DFT results

We ran r²SCAN on SrPbO3 (Pm-3m) and found that its enthalpy of formation is -1.81 eV/atom. Experiment gives SrPbO3 (Pnma) a formation enthalpy of -949.4 kJ/mol (powder, 298.15 K, isoperibol solution calorimetry in 6M HCl).
When Mo2CrMn3 (R-3m) is calculated with r²SCAN, the enthalpy of formation is 0.25 eV/atom.
We ran HSE on Y3PdIn5 (P-62m) and found that its enthalpy of formation is -0.75 eV/atom.
We ran mBEEF on Sr2RuPd3Ga4 (P-4m2) (remark: doubtful: it includes the strain energy of another functional's geometry) and found that its enthalpy of formation is -0.72 eV/atom.